Computed values

We ran LDA on β-arsenic telluride (R-3m, No. 166) (-0.8% (0001) biaxial strain) and found that its energy relative to the unstrained cell is 0.992 meV/atom and its mean in-plane stress, positive in tension is -0.737 GPa. We ran mBEEF on LiScAuAl (F-43m) and found that its hole mass (harmonic mean over directions) is 0.387 m_e. When rhombohedral ordered In0.5Ga0.5P0.5Sb0.5 (R3m, No. 160) is calculated with MS2 (remark: doubtful: it includes the strain energy of another functional's geometry), the formation energy is -0.11 eV/atom. We ran PET-OMat-S (machine-learned potential) on trigonal K3HCl2 (P-3m1, No. 164) (uniaxial strain ∥ [11-20]: +0.75%) and found that its energy relative to the unstrained cell is 0.099 meV/atom and its uniaxial stress, positive in tension is 0.141 GPa. When monoclinic NaAuBaTeSe (P2, No. 3) is calculated with optPBE-vdW, the volume is 33.5 Å³/atom. When orthorhombic HfTaAl2 (Cmmm, No. 65) (at the lattice parameters of TiTaAl2) is calculated with SCAN, the density of states within about 0.2 eV of the Fermi level is 0.500 states/eV per atom and the mean Fermi velocity is 5.491 10⁵ m/s. Measurements on Cu2GeSe3 (Cc) find a volume of 21.48 Å³/atom (293 K, diffraction). When orthorhombic copper germanium selenide (Cmc21, No. 36) is calculated with PBEsol, the volume is 21.1 Å³/atom. When hexagonal Ti4AlO2S (P-6m2, No. 187) is calculated with WC, the formation energy is -1.80 eV/atom. When trigonal Sr2SI2 (P-3m1, No. 164) is calculated with rVV10 (remark: without LO-TO splitting), the highest zone-center phonon is 213 cm-1. When Zn2HgPI3 (Pm) is calculated with PBEsol, the volume is 32.0 Å³/atom. We ran MS1 on NbNi2 (Immm) (+1.2% biaxial strain in the (001) plane) and found that its density of states within about 0.2 eV of the Fermi level is 0.693 states/eV per atom, its mean Fermi velocity is 3.687 10⁵ m/s, its energy relative to the unstrained cell is 3.712 meV/atom and its mean in-plane stress, positive in tension is 4.137 GPa. When orthorhombic SnHfSi2O8 (Cmmm, No. 65) is calculated with PBEsol, the static dielectric constant is 15.7. Experimentally, W0.5Mo0.5Se2 (alloy, P63/mmc) at ambient pressure has a smallest direct gap of 1.6 eV (80 K, reflectance). We ran vdW-DF-cx on monoclinic ordered W0.5Mo0.5Se2 (Cm, No. 8) (4 GPa) and found that its theoretical smallest direct gap is 1.179 eV. When trigonal SrCa2As2 (P-3m1, No. 164) is calculated with HSE06, the theoretical smallest direct gap is 2.384 eV. We ran PBEsol on hexagonal BaAgBi (P63/mmc, No. 194) and found that its theoretical band gap is 0.00 eV. We ran r²SCAN on Na2ZnSnSTe3 (Cm) (remark: without LO-TO splitting) and found that its highest zone-center phonon is 302 cm-1.